SevenNet-l3i5 (machine-learned potential) gives cubic ZrSrO₃ an average volume per atom of 14.8 Å³ per atom. Experimentally, ZrSrO3 (Pnma) has a volume of 13.79 Å³/atom (diffraction).
PBE+D3(BJ) predicts that a two-dimensional crystal of berndtite (SnS₂) (#164) (4 monolayers) has a CBM depth below vacuum of 5.20 eV. In the lab, SnS2 (P-3m1) shows an electron affinity of 4.2 eV.
DFT (PBEsol) predicts that the orthorhombic AlIn₂AsSb₂(010) surface (#44) (thickness t = 19.8 Å) has a valence band maximum below the vacuum level of 4.59 eV.
DFT (PBEsol) gives the trigonal InAgNi(112̄0) surface (#156) (thickness t = 6.6 Å) a near-Fermi-level density of states (DOS, window half-width ≈ 0.2 eV) of 0.590 states/eV per atom.
PBE+D3(BJ) predicts that monoclinic Sb₂SSeI₂ (#11) has a calculated width of the largest electronic gap close to E_F of 1.378 eV and a calculated E_gap (HOMO-LUMO) of 1.378 eV.
LAK gives the (010) surface of AgCuS (Cmcm) (6.8 Å film) a CBM depth below vacuum of 4.05 eV.
MACE-MPA-0 (machine-learned potential) gives hexagonal ZrHfN₂ (#187) an incompressibility of 249 GPa.
DFT (r2SCAN) predicts that Li2F (P-3m1) has a near-Fermi-level density of states (DOS, window half-width ≈ 0.2 eV) of 0.126 states/eV per atom.
DFT-LDA gives the monoclinic NiCoFe(100) surface (#12) (thickness t = 5.9 Å) an electron work function of 5.43 eV.
DFT (PBEsol) predicts that a film, in (100) orientation, of MoW₄ (~13 Å thick ({211} of the parent cubic lattice), outermost W replaced by Nb) has a near-Fermi-level density of states (DOS, window half-width ≈ 0.2 eV) of 0.692 states/eV per atom.
DFT (PBE) predicts that monoclinic CuAg₂Ir₆Co₃ (#6) has a calculated bandgap energy of 0.00 eV.
DFT (PBE) gives the (11-20) surface of α-GeTe (R3m) (4.2 Å film) an average distance from each atom to its closest neighbor of 2.803 Å, a slab thickness d between the centres of the outermost atoms of 2.203 Å and a min. internuclear distance of 2.803 Å.
DFT-LDA gives the (101) surface of Zr2Si (I4/mcm) (4.1 Å film) (remark: doubtful: it includes the strain energy of another functional's geometry) a specific surface energy of 2.34 J/m2.
DFT (PBEsol) predicts that orthorhombic NiPtV (#44) (remark: doubtful: it includes the strain energy of another functional's geometry) has an E_f of -0.44 eV atom⁻¹.
HSE06@PBE gives monoclinic BiSb₅Se₂Te₇ (#8) a calculated direct band gap of 0.401 eV.
DFT (r2SCAN) gives the rock-salt HfN(001) surface (#225) (thickness t = 4.5 Å) a specific surface energy of 1.67 J/m2.
BLYP predicts that B2 MnNi (#221) (remark: doubtful: it includes the strain energy of another functional's geometry) has an E_f of -0.04 eV atom⁻¹.
PBE+D3(BJ) gives the cubic KF(110) surface (#225) (thickness t = 5.6 Å) a CBM depth below vacuum of 1.07 eV.
HSE06@PBE predicts that a two-dimensional crystal of 1T-SnSSe (3 monolayers) has a calculated direct band gap of 1.693 eV.
DFT (PBE) gives the zinc-blende CdO(110) surface (thickness t = 9.1 Å) a CBM depth below vacuum of 5.09 eV.
DFT (PBE) predicts that a Ti-on-Sc substitution (Ti_Sc) in monoclinic Re₂Nb₃Sc (#8) (1 of 6 replaced) has an energy of substitution of 0.34 eV.
PBE+D3 gives the tetragonal AlIn₂Sb₃(100) surface (#119) (thickness t = 6.8 Å) a CBM depth below vacuum of 4.57 eV.
DFT-LDA predicts that a film, in (110) orientation, of AuTi (around 7 Å in thickness) has a calculated bandgap energy of 0.00 eV.
revPBE+D3(BJ) predicts that the orthorhombic ZnMgO₂(010) surface (#26) (thickness t = 17.0 Å) has a CBM depth below vacuum of 3.71 eV.